NpOs2Si2 (I4/mmm) / r2SCAN meta-GGA / highest magnetic moment on any atom 3.59 μ_B / magnitude of the spin polarisation of the Fermi-level density of states 6 %
MnBeSi (P4/nmm) / r2SCAN meta-GGA / highest magnetic moment on any atom 2.34 μ_B / saturation magnetization 0.00 T / magnitude of the spin polarisation of the Fermi-level density of states 0.0 % / FM stabilisation energy against the most favourable competing order -59.4 meV per magnetic atom
CrVO4 (No. 109) / PBE+U / highest magnetic moment on any atom 2.36 μ_B / saturation magnetization 0.58 T / FM stabilisation energy against the most favourable competing order 25 meV per magnetic atom [experiment: CrVO4 (CrVO4 type, Cmcm): ordered moment = 2.1 μB (for Cr, neutron diffraction)]
Fe3Mo5N8 (No. 160) / r2SCAN meta-GGA / highest magnetic moment on any atom 3.14 μ_B / saturation magnetization 0.00 T
BaEr2NiO5 (Immm) / DFT (PBE) (remark: 4f moments left out) / highest magnetic moment on any atom 1.38 μ_B / saturation magnetization 0.00 T / FM stabilisation energy against the most favourable competing order -146 meV per magnetic atom [experiment: ordered moment = 7.9 μB (for Er, 4 K, neutron powder diffraction)]
Os2CoGe (I4/mcm) / r2SCAN meta-GGA / highest magnetic moment on any atom 1.67 μ_B / saturation magnetization 0.00 T / magnitude of the spin polarisation of the Fermi-level density of states 0.0 % / FM stabilisation energy against the most favourable competing order -15 meV per magnetic atom
λ-MnO2 / DFT (PBE) / highest magnetic moment on any atom 2.38 μ_B / saturation magnetization 0.00 T / FM stabilisation energy against the most favourable competing order -29 meV per magnetic atom [experiment: MnO2 (rutile, P42/mnm): ordered moment = 2.34 μB (for Mn, neutron scattering)]
AuVS2 (No. 166) / r2SCAN meta-GGA / highest magnetic moment on any atom 1.59 μ_B / saturation magnetization 0.00 T / magnitude of the spin polarisation of the Fermi-level density of states 0.0 %
Fe2CuSi (No. 216) / r2SCAN meta-GGA / highest magnetic moment on any atom 2.74 μ_B / saturation magnetization 0.00 T / magnitude of the spin polarisation of the Fermi-level density of states 0.0 % / FM stabilisation energy against the most favourable competing order -23 meV per magnetic atom
Fe7B3 (No. 186) / r2SCAN meta-GGA / highest magnetic moment on any atom 2.52 μ_B / saturation magnetization 1.97 T / magnitude of the spin polarisation of the Fermi-level density of states 13 % / FM stabilisation energy against the most favourable competing order 79 meV per magnetic atom
LuZr2Si2 (P4/mbm) / r2SCAN meta-GGA / highest magnetic moment on any atom 0.09 μ_B / saturation magnetization 0.07 T / magnitude of the spin polarisation of the Fermi-level density of states 20 % / FM stabilisation energy against the most favourable competing order 1.9 meV per magnetic atom
MnO (I-4m2) / r2SCAN+rVV10 / highest magnetic moment on any atom 3.84 μ_B / saturation magnetization 0.00 T / FM stabilisation energy against the most favourable competing order -292.9 meV per magnetic atom [experiment: MnO (Fm-3m): ordered moment = 4.79 μB (for Mn)]